DFT results

* ordered In₀.₅Al₀.₅N (P3m1, #156), at 4.5 GPa: B3LYP calculated band gap 2.52 eV; vs lab value: In0.5Al0.5N (alloy, wurtzite, P63mc): optical gap 2.56 eV (film, sputtered on sapphire, degenerate n-type 10^20-10^21 cm-3, Burstein-Moss shifted)
* Ni₂Ag₃Cu₁₁ (P3m1, #156): vdW-DF calculated band gap 0.00 eV
* ordered WS₀.₂₅Se₁.₇₅ (Pm, #6), -0.5% biaxial strain in the (001) plane: LDA (remark: doubtful: the k-points may have missed a band edge, or a crossing of bands) calculated band gap 0.85 eV
* 4H-SiC (P63mc): PBE0@PBE calculated band gap 3.84 eV; vs lab value: band gap 3.1 eV (4H, 298 K)
* HgCdSe2 (P3m1), at 4 GPa: RPBE calculated band gap 0.00 eV
* half-Heusler TaFeSb (F-43m, #216), +1% biaxial strain in the (001) plane, other dimensions held: GW (G0W0@PBE) calculated band gap 0.55 eV; vs lab value: unstrained TaFeSb (F-43m): band gap 0.53 eV (room-temperature FTIR reflectance)
* Hf3SiO8 (P-43m), on the lattice of Hf3TiO8: HSE06 calculated band gap 5.79 eV
* ordered WSe₁.₅S₀.₅ (Cm, #8): HSE06@PBE calculated band gap 1.31 eV